DFT results

crystal & space group & functional & result & expt. \\
\hline
α-iron sesquioxide & - & optB86b-vdW & polycrystalline shear modulus G 75.0 GPa; isotropic modulus of elasticity E 197 GPa; ν (polycrystalline) 0.315; second-order elastic constant C11 292 GPa; second-order elastic constant C12 136 GPa; second-order elastic constant C13 118 GPa & shear modulus = 93 GPa (trigonal, polycrystal, 293 K, isotropic average from single-crystal data), Young's modulus = 275 GPa (hematite), Poisson's ratio = 0.28 (hematite), C11 = 355.9 GPa (single crystal, 298 K, ultrasonic) \\
Cr5B3 & #140 & r²SCAN & lattice parameter a 5.408 Å; unit cell dimension c 9.860 Å & a = 5.473 Å (tetragonal) \\